[GGA-PBEsol] La2ZrPd9 in P4/mmm, #123, neutral Zr_{La} center, simulation box of 24 atoms: density of states within about 0.4 eV of the Fermi level = 0.180 states/eV per atom
[Stillinger-Weber (force field)] Cd2Zn3S2Se3 in R3m, #160: volume = 23.5 Å³ per atom
[r2SCAN+SOC] Nb3In(110) slab in P4/mmm, #123, 7.2 Å thick film: surface energy = 1.93 J/m²
[HSE] Mg15Sb in P-6m2, #187, Ag_{Mg} center (site 2 of 5), substitution level 1/45: density of states within about 0.4 eV of the Fermi level = 0.329 states/eV per atom
[DFT-LDA] CoTi2Ge2 in P4/mbm, #127 (remark: doubtful: it includes the strain energy of another functional's geometry): energy of formation = -0.57 eV per atom
[r²SCAN] NbRh in P4/mmm, #123: lattice constant a = 2.853 Å, lattice constant c = 3.842 Å [measured: a = 2.842, c = 3.809 Å (diffraction)]
[SG4] SrPt2In3(110) slab in Cmcm, #63, 13.5 Å thick film (remark: doubtful: it includes the strain energy of another functional's geometry): surface energy = 0.97 J/m²
[DFT-LDA] Zr6AgIn in Pm-3: density of states within about 0.4 eV of the Fermi level = 1.015 states/eV per atom
[r²SCAN] Hf2Co3Al(10-10) slab in P63/mmc, #194, 8.7 Å thick film (remark: doubtful: the cells may be in different spin or electronic states, so their differences needn't come from the stated change): surface energy = 2.52 J/m²
[HSE] Ca4Sn3GeN8 in R-3m, Sb substituting for Sn, 1 in 6: theoretical widest gap near the Fermi level = 2.087 eV, theoretical gap between filled and empty levels = 0.000 eV
[WC] Ru2AlGa3 in C2, #5 (remark: doubtful: it includes the strain energy of another functional's geometry): energy of formation = -0.48 eV per atom
[DFT-LDA] Au3Cu in Pm-3m, Cr substituting for Au, 16.7% Cr: density of states within about 0.4 eV of the Fermi level = 0.373 states/eV per atom, spin polarisation near the Fermi level = 7.12 %, net spin moment of the cell = 4.296 μB, largest spin moment on one atom = 3.311 μB